How well do first-principles methods describe C21H19P (P1)?

Volume: calculated: r2SCAN+rVV10 9.31 Å³/atom | experiment: 9.92 Å³/atom (200 K, diffraction)